Computed values

zinc sulphide (ZnS) [P6_3mc, #186] (at the lattice parameters of ZnSe) was studied in PBE0@PBE, where its calculated minimum direct energy gap equals 3.172 eV. In experiments on unstrained ZnS (zincblende, F-43m), the band gap is 3.8 eV (direct). KAuRe2O8 [I-4] was studied in DFT-PBEsol, where its calculated minimum direct energy gap equals 1.339 eV. TaVO5 [Pmm2, #25] (shear strain of +1.5% between the [010] and [001] directions) was studied in DFT-r2SCAN, where its calculated minimum direct energy gap equals 1.534 eV. GeSi2 [Cm, #8] was studied in HSE06@PBE, where its calculated minimum direct energy gap equals 1.575 eV. K2AgBi [Cmcm, #63] was studied in DFT-PBE, where its calculated minimum direct energy gap equals 0.920 eV. Within vdW-DF-cx, ordered W0.5Mo0.5O3 [P4/n, #85] (uniaxial strain ∥ [100]: -0.75%) is found to have a calculated minimum direct energy gap of 0.775 eV. Within DFT-PBEsol, cadmium titanate (CdTiO3) [R3c, #161] is found to have a calculated minimum direct energy gap of 2.526 eV. Experiment gives CdTiO3 (Pnma) a band gap of 2.8 eV (powder, diffuse reflectance). Within PBE+D3, ordered In0.5Ga0.5P [P3m1, #156] is found to have a calculated minimum direct energy gap of 0.737 eV. In the lab, In0.5Ga0.5P (alloy, F-43m) shows a band gap of 1.85 eV (direct).